Calculated properties

| Compound | Symmetry | System | measured | Functional | Remark | Result |
|---|---|---|---|---|---|---|
| Zn2CdHgS3Se | Amm2 | +0.75% biaxial strain in the (100) plane | - | HSE | - | lattice constant a 3.994 Å; lattice constant b 8.144 Å; lattice constant c 11.65 Å; density 5.423 g/cm³; mean distance to the nearest neighbour 2.437 Å; shortest distance from Hg to its first shell of neighbours 2.575 Å |
| Ti4Ta4CrMo | P-1 | -1.2% biaxial strain in the (001) plane | - | r²SCAN | - | lattice constant a 5.301 Å; lattice constant b 5.305 Å; lattice constant c 6.372 Å; density 10.74 g/cm³; mean distance to the nearest neighbour 2.641 Å; shortest distance from Ti to its first shell of neighbours 2.625 Å |
| Sb2Se2Te | R-3m | at 3 GPa | Sb2Se2Te (tetradymite type, R-3m) at ambient pressure: a = 4.115 Å | r2SCAN+D3(BJ) | - | lattice constant a 4.052 Å; lattice constant c 28.34 Å; density 6.539 g/cm³; mean distance to the nearest neighbour 2.845 Å; shortest distance from Te to its first shell of neighbours 3.097 Å; longest distance from Te to its first shell of neighbours 3.097 Å |
| Cd2SeTe | Pmn2_1 | - | - | r²SCAN | - | lattice constant a 4.495 Å; lattice constant b 8.990 Å; lattice constant c 6.314 Å; density 5.615 g/cm³; mean distance to the nearest neighbour 2.701 Å |
| SrHfO3 | Cmcm | -2% biaxial strain in the (001) plane | unstrained SrHfO3 (perovskite): density = 7.74 g/cm³ (from unit-cell volume) | r²SCAN | - | lattice constant a 7.968 Å; lattice constant b 8.062 Å; lattice constant c 8.315 Å; density 7.812 g/cm³; mean distance to the nearest neighbour 2.160 Å; shortest distance from Sr to its first shell of neighbours 2.484 Å |
| La2Pd2PBiO2 | P4mm | - | - | r²SCAN | - | lattice constant a 4.235 Å; lattice constant c 8.832 Å; density 7.996 g/cm³; mean distance to the nearest neighbour 2.431 Å |
| AlIn3P3Sb | Pm | - | - | r²SCAN | - | lattice constant a 5.945 Å; lattice constant b 4.197 Å; lattice constant c 8.458 Å; density 4.612 g/cm³; mean distance to the nearest neighbour 2.508 Å; β of the conventional cell 90.29 ° |
| Cs2KCuF6 | Fm-3m | - | a = 8.894 Å (diffraction) | HSE | - | lattice constant a 9.026 Å; density 4.357 g/cm³; mean distance to the nearest neighbour 2.234 Å; shortest distance from Cs to its first shell of neighbours 3.211 Å; longest distance from Cs to its first shell of neighbours 3.211 Å |
| Li2Na2ZrS3Se | P1 | - | - | r²SCAN | doubtful: two programs disagree under PBEsol | lattice constant a 6.734 Å |
| InSiTe3 | P-31m | - | - | r2SCAN+rVV10 | - | lattice constant a 7.076 Å; lattice constant c 7.212 Å; density 5.582 g/cm³; mean distance to the nearest neighbour 2.570 Å |
| NiAs-type PtSn | - | +0.8% biaxial strain in the (11-20) plane | unstrained PtSn (NiAs type, P63/mmc): a = 4.1, c = 5.43 Å (composition may deviate from nominal); unstrained PtSn (niggliite, nickeline group, P63/mmc): density = 13.18 g/cm³ | r²SCAN | - | lattice constant a 4.151 Å; lattice constant c 5.521 Å; density 12.76 g/cm³; mean distance to the nearest neighbour 2.756 Å; shortest distance from Sn to its first shell of neighbours 2.756 Å; longest distance from Sn to its first shell of neighbours 2.758 Å |
| KAlSbH | R3m | -2% biaxial strain in the (0001) plane | - | r²SCAN | - | lattice constant a 4.272 Å; lattice constant c 19.22 Å; density 3.096 g/cm³; mean distance to the nearest neighbour 2.172 Å; shortest distance from K to its first shell of neighbours 2.727 Å; longest distance from K to its first shell of neighbours 2.727 Å |
| Cu5Si | P-62m | - | Cu5Si (γ, β-Mn type, P4132): density = 7.94 g/cm³ | r²SCAN | - | lattice constant a 4.396 Å; lattice constant c 4.127 Å; density 8.314 g/cm³; mean distance to the nearest neighbour 2.511 Å; shortest distance from Cu to its first shell of neighbours 2.491 Å; longest distance from Cu to its first shell of neighbours 2.562 Å |
| Cd3PBrI2 | Pm | -1.5% uniaxial strain along [010] | - | r²SCAN | - | lattice constant a 7.245 Å; lattice constant b 4.369 Å; lattice constant c 7.817 Å; density 4.711 g/cm³; mean distance to the nearest neighbour 2.634 Å; shortest distance from Br to its first shell of neighbours 2.792 Å |
| Zr3S3Se2Te | P3m1 | -0.8% biaxial strain in the (0001) plane | - | r2SCAN+D3(BJ) | - | lattice constant a 3.722 Å; lattice constant c 18.47 Å; density 4.911 g/cm³; mean distance to the nearest neighbour 2.636 Å; shortest distance from Se to its first shell of neighbours 2.648 Å; longest distance from Se to its first shell of neighbours 2.694 Å |
| sphalerite ZnTe | - | - | a = 6.103 Å (cubic), density = 5.51 g/cm³ (300 K) | r²SCAN | - | lattice constant a 6.114 Å; density 5.609 g/cm³; mean distance to the nearest neighbour 2.647 Å; shortest distance from Te to its first shell of neighbours 2.647 Å; longest distance from Te to its first shell of neighbours 2.647 Å |
| Al2B3N5 | I-4m2 | - | - | HSE | - | lattice constant a 2.733 Å; lattice constant c 20.05 Å; density 3.470 g/cm³; mean distance to the nearest neighbour 1.677 Å; shortest distance from Al to its first shell of neighbours 1.815 Å; longest distance from Al to its first shell of neighbours 1.825 Å |
| Sr2Ni2Si5Ge | Amm2 | - | - | r²SCAN | - | lattice constant a 5.925 Å; lattice constant b 5.934 Å; lattice constant c 9.864 Å; density 4.843 g/cm³; mean distance to the nearest neighbour 2.491 Å; shortest distance from Si to its first shell of neighbours 2.313 Å |
| CdHgSTe | R3m | -1.2% biaxial strain in the (10-10) plane | - | r²SCAN | - | lattice constant a 4.442 Å; lattice constant c 42.66 Å; density 6.545 g/cm³; mean distance to the nearest neighbour 2.634 Å; shortest distance from Hg to its first shell of neighbours 2.632 Å; longest distance from Hg to its first shell of neighbours 2.829 Å |
| CsKGeCl6 | F-43m | - | - | HSE | - | lattice constant a 10.24 Å; density 2.829 g/cm³; mean distance to the nearest neighbour 2.599 Å |
| Li2O | Fm-3m | - | a = 4.61 Å (300 K, neutron diffraction), density = 2013 kg/m³, or 2.013 g/cm³ (298 K) | r²SCAN | - | lattice constant a 4.573 Å; density 2.075 g/cm³; mean distance to the nearest neighbour 1.980 Å; mean distance from Li to its 4 nearest neighbours 1.980 Å |
| ScGaAl2N4 | P4mm | at 4 GPa | - | r²SCAN | - | lattice constant a 2.991 Å; lattice constant c 8.322 Å; density 5.011 g/cm³; mean distance to the nearest neighbour 1.999 Å; shortest distance from Al to its first shell of neighbours 1.933 Å; longest distance from Al to its first shell of neighbours 2.115 Å |
| NbTaSi2C4 | P3m1 | -1.6% uniaxial strain along [11-20] | - | r²SCAN | - | lattice constant a 3.215 Å; lattice constant c 11.02 Å; density 6.430 g/cm³; mean distance to the nearest neighbour 1.951 Å; shortest distance from Nb to its first shell of neighbours 2.038 Å; longest distance from Nb to its first shell of neighbours 2.210 Å |
| Sc2Ag3 | I4/mmm | at 7.5 GPa | - | r²SCAN | - | lattice constant a 3.418 Å; lattice constant c 15.31 Å; density 7.681 g/cm³; mean distance to the nearest neighbour 2.844 Å; shortest distance from Sc to its first shell of neighbours 2.832 Å; longest distance from Sc to its first shell of neighbours 3.418 Å |